Computed values

| compound | symmetry | case | theory | V/N [Å3/atom] | experimental value |
|---|---|---|---|---|---|
| KI | P63/mmc | at 1 GPa | PBE+D4 | 41.0 | KI (Fm-3m) at ambient pressure: volume 43.78 Å³/atom (diffraction) |
| SiO2 | C2 | at 10 GPa | PET-OMat-S+D3(BJ) (machine-learned potential) | 12.7 | SiO2 (P3221) at ambient pressure: volume 12.56 Å³/atom (diffraction) |
| CdSc2S4 | C2 | - | MACE-MPA-0 (machine-learned potential) | 27.4 | - |
| ordered Sc<sub>0.5</sub>Ga<sub>0.5</sub>N | C2/m, No. 12 | - | DFT (LDA) | 10.2 | - |
| Cd2LaTaN4 | I-4m2 | - | DFT-PBEsol | 14.0 | - |
| ordered In<sub>0.5</sub>Ga<sub>0.5</sub>N | R-3m, No. 166 | - | rev-vdW-DF2 | 11.4 | - |
| W | - | - | DFT-PBE | 16.0 | volume 15.85 Å³/atom (diffraction) |
| WGeSi | C2/m, No. 12 | -2.4% biaxial strain in the (010) plane | PET-OMAD-S (machine-learned potential) | 13.7 | - |
| ordered CdSe<sub>0.5</sub>Te<sub>0.5</sub> | P-4m2, No. 115 | - | PET-MAD-S 1.6+D3(BJ) (machine-learned potential) | 31.4 | - |
| K<sub>4</sub>BeAs<sub>2</sub> | R-3m, No. 166 | - | DFT (LDA) | 31.5 | volume 34.33 Å³/atom (diffraction) |
| MgLa<sub>4</sub>Ni | F-43m, No. 216 | - | DFT-PBE | 30.4 | - |
| brookite (TiO<sub>2</sub>) | - | -0.5% uniaxial strain along [010] | GFN1-xTB (tight binding) | 9.6 | unstrained TiO2 (Pbca): volume 10.72 Å³/atom (diffraction) |
| AlB3As4 | P-43m | -3% biaxial strain in the (001) plane | GFN1-xTB (tight binding) | 14.6 | - |
| ordered Mg<sub>0.25</sub>Cd<sub>0.375</sub>Zn<sub>0.375</sub>O | P3m1, No. 156 | +2.4% uniaxial strain along [0001] | DFT (LDA) | 13.1 | - |
| ordered Sn<sub>0.25</sub>Ge<sub>0.625</sub>Si<sub>0.125</sub> | Pm, No. 6 | - | GFN1-xTB (tight binding) | 25.4 | - |
| TiMo | Cmmm, No. 65 | - | DFT (r2SCAN) | 15.9 | - |